Computed values

| crystal | space group | system | theory | result | experiment |
|---|---|---|---|---|---|
| La-In-Ga compound La3In2Ga2 | No. 12 | - | PET-OMAD-S (machine-learned potential) | E_f -0.57 eV per atom | - |
| Ag2HgSiSe4(100) | No. 121 | 8.8 Å thick film | DFT (PBEsol) | specific surface energy 0.46 J m⁻² | - |
| Zr4CoGa | P4/mcc | (101) surface, 8.3 Å film | vdW-DF-C09 | average DOS within approximately ±0.2 eV of the Fermi level 1.278 states/eV per atom | - |
| Ca-Zn-In compound Ca5ZnIn4 | No. 123 | (110) facet, 5.3 Å thick film | HSE06 hybrid DFT | computed bandgap 0.00 eV | - |
| tetragonal strontium titanate | No. 140 | Ba_Ti, 1 in every 8 substituted | HSE06 hybrid DFT | computed widest DOS gap near the Fermi level E_F 1.890 eV; computed E_gap (HOMO-LUMO) 0.508 eV; cell spin magnetic moment 2 μB; maximum local spin moment 0.345 μB | undoped SrTiO3 (I4/mcm): band gap = 3.2 eV (single crystal, 4.2 K, spectroscopic ellipsometry) |
| GaAlAsSb(010) | No. 25 | 6.3 Å thick film | HSE06 hybrid DFT | ionization potential 5.13 eV | - |
| M-type lutetium tantalate | - | La_Lu, 1 in every 4 substituted | HSE06 hybrid DFT | computed widest DOS gap near the Fermi level E_F 5.691 eV; computed E_gap (HOMO-LUMO) 5.691 eV | - |
| Pd3RhNi | Cm | - | SevenNet-l3i5 (machine-learned potential) | shear modulus (VRH average) 56.18 GPa; VRH Young's modulus 154.2 GPa; maximum zone-centre vibrational frequency of the computational cell 201.4 cm-1; ΔE_mix vs. I4/m Rh4Ni and I4/m Pd4Ni 38.43 meV/atom; ν_H 0.372; polycrystalline longitudinal sound velocity 4.990 km/s | - |